WC run on BaFeO3 [Pm-3m], +0.75% shear strain between [001] and [110] finished: magnetization M = 0.7 μB per atom; vs experiment: unstrained BaFeO3 (cubic perovskite, Pm-3m): saturation moment per atom = 0.7 μB (powder, in a saturating field, magnetisation)